Simulation summary

compound & space group & case & method & remark & highest phonon wavenumber at q = 0 (without LO–TO splitting) [1/cm] & measured \\
\hline
Li3SbSe2Te2 & Cmm2 & - & r2SCAN meta-GGA & without LO-TO splitting & 357 & - \\
hexagonal Pd$_{2}$Au$_{3}$In$_{3}$ & P$\bar{6}$2m & - & r2SCAN meta-GGA & without LO-TO splitting & 183 & - \\
Ag2RuBr6 & Fm-3m & on the lattice of K2RuBr6 & DFT (PBEsol) & without LO-TO splitting & 247 & - \\
tetragonal BaHfN$_{2}$ & P4/nmm & - & PET-OMAD-S (machine-learned potential) & without LO-TO splitting & 684 & - \\
CBrN & Pmmn & - & r²SCAN+D3(BJ) & without LO-TO splitting & 2244 & highest zone-centre phonon = 2190 cm⁻¹ (polycrystal, 78 K, Raman) \\
tetragonal La$_{2}$PtSe & P4/mmm & - & HSE06 hybrid DFT & without LO-TO splitting & 178 & - \\
cubic ScHfMo$_{4}$ & F$\bar{4}$3m & at 2.5 gigapascals & r2SCAN meta-GGA & without LO-TO splitting & 329 & - \\
cubic LiZrRhPb & F$\bar{4}$3m & - & r2SCAN meta-GGA & without LO-TO splitting & 362 & - \\
orthorhombic V$_{2}$CuS$_{4}$ & Imm2 & - & DFT (PBEsol) & without LO-TO splitting & 519 & - \\
trigonal TaMoS$_{3}$Te & P3m1 & -1% biaxial strain parallel to (0001) & r²SCAN+D3(BJ) & without LO-TO splitting & 450 & - \\
cubic Mg$_{3}$HgTe$_{4}$ & P$\bar{4}$3m & - & r2SCAN meta-GGA & without LO-TO splitting & 267 & - \\
trigonal CuGaSe$_{2}$ & P3m1 & - & DFT (PBEsol) & without LO-TO splitting & 269 & CuGaSe2 (I-42d): highest zone-centre phonon = 257 cm⁻¹ (polarised infrared reflectivity) \\
hexagonal La$_{2}$PtPdP$_{2}$ & P$\bar{6}$m2 & -1% biaxial strain parallel to (0001) & DFT (PBEsol) & without LO-TO splitting & 306 & - \\
YInS2 & R-3m & - & optB88-vdW & without LO-TO splitting & 263 & - \\
trigonal W$_{2}$Nb$_{2}$SSe$_{7}$ & P3m1 & - & GFN1-xTB (tight binding) & doubtful: it relaxed to a cell whose proportions differ from the given one's by over 8%; without LO-TO splitting & 331 & - \\
Ca3AlN3 & P4/mmm & +2% uniaxial strain along [001], other dimensions held & r2SCAN meta-GGA & without LO-TO splitting & 966 & - \\